DFT results

crystal	space group	system	theory	remark	result	experiment
Eu2O2S	P-3m1	(10-11) surface, 11.9 Å film	SevenNet-0 (machine-learned potential)	-	surface energy 0.95 J/m2	-
AgAuCa<sub>4</sub>N<sub>2</sub>	Amm2	-	DFT (PBEsol)	without LO-TO splitting	highest zone-center phonon frequency 458 cm-1	-
MnP-type IrSi	Pnma	(110) surface, 7.0 Å film	DFT (r2SCAN)	-	mean distance to the nearest neighbour 2.346 Å; distance between the film's outermost nuclei 6.243 Å; shortest distance between two atoms 2.301 Å	-
GdPPt	-	(11-20) thin film, ~10 Å thick, outermost Gd replaced by Y	DFT (r2SCAN)	-	net magnetic moment 1.42 μB/atom	-
VB2F8	C2/m	-	MACE-MPA-0+D3(BJ) (machine-learned potential)	doubtful: it relaxed to a cell whose proportions differ from the given one's by over 8%	shear modulus (Hill average) 9.89 GPa; Young's modulus (Hill average) 26.16 GPa; Poisson's ratio (Hill average) 0.323	-
magnesium orthosilicate (001) surface	Fddd	film 13.5 angstroms in thickness	DFT (LDA)	-	electron affinity 3.73 eV	-
Ni<sub>4</sub>Pd (001) surface	C2/m	film 10.6 angstroms in thickness	DFT (PBEsol)	-	mean distance to the nearest neighbour 2.428 Å; distance between the film's outermost nuclei 9.457 Å; shortest distance between two atoms 2.408 Å	-
tetragonal triuranium silicide	-	Ge atom occupying a Si lattice site (GeSi), Ge doping level: 25%	r2SCAN+SOC	-	density of states within about 0.4 eV of the Fermi level 2.012 states/eV per atom	-
Cr<sub>2</sub>Rh<sub>3</sub>Zn (101) surface	P4/mmm	film 5.7 angstroms in thickness	vdW-DF-C09	doubtful: it includes the strain energy of another functional's geometry	surface energy 2.75 J/m2	-
FeMoV<sub>2</sub>	P4/mmm	neutral vacant vanadium site (Va<sub>V</sub>), 32 atoms per supercell, pure elements as reference	PET-MAD-S 1.6 (machine-learned potential)	-	formation energy 3.50 eV	-
La2Rh	R-3m	(11-20) surface, 10.6 Å film	hybrid DFT (HSE06)	-	density of states within about 0.2 eV of the Fermi level 0.739 states/eV per atom	-
Rb4TiVF10	C2/m	-	GAM	-	net magnetic moment 0.19 μB/atom	-
rock-salt CdS	Fm-3m	-	r2SCAN+rVV10	-	lattice constant a 5.437 Å; density 5.970 g/cm³; mean distance to the nearest neighbour 2.719 Å; mean distance from Cd to its 6 nearest neighbours 2.719 Å	a = 5.464 Å (powder); CdS (phase not stated): density = 4.82 g/cm³ (single crystal, hexagonal, class 6mm)
La2GaSi5	Amm2	-	HSE12s	-	calculated band gap 0.00 eV	-
SrAu2Ge2	P4/nmm	-	r2SCAN+SOC	doubtful: it includes the strain energy of another functional's geometry	formation energy -0.53 eV/atom	-
C<sub>4</sub>Sc<sub>2</sub>Ta<sub>3</sub> (001) surface	C2/m	film 13.7 angstroms in thickness	hybrid DFT (HSE06)	doubtful: it includes the strain energy of another functional's geometry	surface energy 1.76 J/m2	-